First-principles data

1. manganese molybdenum fluoride (MnMoF₆) (space group R3̄): DFT (PBEsol) computed E_gap 0.00 eV
2. Cs2AgCl7 (space group I4/mmm): DFT (PBEsol) (remark: doubtful) mean high-frequency relative permittivity 5.898, isotropically averaged refractive index n(λ → ∞) 2.429
3. TaRu₂Cu intermetallic (space group I4̄m2): r2SCAN-L electronic density of states near the Fermi level (within about 0.2 eV) 1.275 states/eV per atom, average Fermi velocity 2.138 10⁵ m/s
4. Zr2SSe2Te (space group Pm): vdW-DF3-opt2 electronic density of states near the Fermi level (within about 0.4 eV) 0.192 states/eV per atom
5. Hf3ZrSe8 (space group P-3m1), at 2 GPa: rVV10 (remark: without LO-TO splitting) top zone-centre optical mode 254 cm^-1
6. TaMoSi₃C₅ (space group R3m): DFT (PBEsol) V/N 11.5 Å³/atom
7. La₂Br₄ICl (space group Amm2): r2SCAN meta-GGA lowest ω_opt(Γ) (< 0 if imaginary) 49.20 cm^-1, mean high-frequency relative permittivity 3.932, isotropically averaged refractive index n(λ → ∞) 1.983
8. molybdenum tin oxide (MoSnO₄) (space group P2₁3), +3% isotropic strain within the (001) plane: r2SCAN meta-GGA static dielectric constant ε0 16.6
9. Mo₄Pt intermetallic (space group R3̄m): r2SCAN+SOC V/N 15.6 Å³/atom
10. NbRh₂Hg intermetallic (space group I4/mmm), +1% isotropic strain within the (001) plane: r2SCAN meta-GGA computed E_gap 0.00 eV
11. H4SnNBr3 (space group R3): MACE-MPA-0 (machine-learned potential) bulk modulus B 11 GPa
12. NbPd₃ intermetallic (space group P6₃/mmc): r2SCAN+SOC heat of formation -0.42 eV per atom
13. CuSiP₂ (space group I4̄2d): MN15-L electronic density of states near the Fermi level (within about 0.2 eV) 0.565 states/eV per atom
14. Zr₂Ga intermetallic (space group I4/mcm): HSE06 hybrid DFT V/N 20.3 Å³/atom [measured: volume = 20.39 Å³/atom (diffraction)]
15. cerium yttrium oxide (Ce₃YO) (space group Pm3̄m), pressurized to 0.5 GPa: DFT (PBEsol) electronic density of states near the Fermi level (within about 0.2 eV) 2.374 states/eV per atom
16. PdNiGe2Si2 (space group R-3m): DFT (PBEsol) bulk modulus B 133 GPa
17. tin silicide (SnSi₃) (space group P3m1), lattice fixed to that of GeSi₃: DFT (PBEsol) (remark: without LO-TO splitting) top zone-centre optical mode 541 cm^-1
18. Al₈P₅Sb₃ (space group Pm), +2.25% isotropic strain within the (010) plane: DFT (PBEsol) V/N 24.1 Å³/atom
19. orthorhombic perovskite yttrium indium oxide, -0.8% isotropic strain within the (010) plane: DD-r2SCANH computed smallest direct gap 5.385 eV
20. scheelite lutetium niobate (space group I4₁/a): r2SCAN+D3(BJ) directional harmonic mean hole mass ⟨1/mh*⟩⁻¹ 2.061 m_e
21. Ag₂AlGaSSe₃ (space group P1): r2SCAN-L computed smallest direct gap 1.359 eV
22. Ta₃Mo₅ intermetallic (space group Cmmm): r2SCAN+SOC V/N 16.4 Å³/atom
23. V₅Mo₂ intermetallic (space group I4/mmm), pressurized to 5 GPa: DFT (PBEsol) electronic density of states near the Fermi level (within about 0.2 eV) 1.140 states/eV per atom
24. cesium gallium fluoride (Cs₂GaF₅) (space group P4/mmm): HSE06 hybrid DFT Debye temperature (elastic) 209.9 K
25. CaPdRuSiGe (space group C222₁): DFT (PBEsol) V/N 17.2 Å³/atom
26. TaRuAl (space group I4mm): HSE06 hybrid DFT (remark: doubtful: it includes the strain energy of another functional's geometry) heat of formation -0.60 eV per atom
27. ZnAl₂GeN₄ (space group I4̄2m): r2SCAN meta-GGA lowest ω_opt(Γ) (< 0 if imaginary) 193.8 cm^-1, mean high-frequency relative permittivity 4.854, isotropically averaged refractive index n(λ → ∞) 2.203, birefringence Δn (ne − no) -0.002
28. HfZrZnGa (space group I-4m2): DFT (PBEsol) lowest ω_opt(Γ) (< 0 if imaginary) 138.9 cm^-1
29. Mn3Pt2 (space group P4/mmm), +2% uniaxial strain along [100]: AM05 (remark: not the ground state; doubtful) total magnetic moment per atom 1.82 μB/atom
30. W2IrNi (space group P4/mmm): PET-OMat-S (machine-learned potential) V/N 14.3 Å³/atom
31. MgGeSe₂ (space group R3̄m): revPBE0 computed E_gap 1.85 eV
32. rubidium tellurate (Rb₂TeO₄) (space group I4̄2m): DFT (PBEsol) electron effective mass m* 0.81 m_e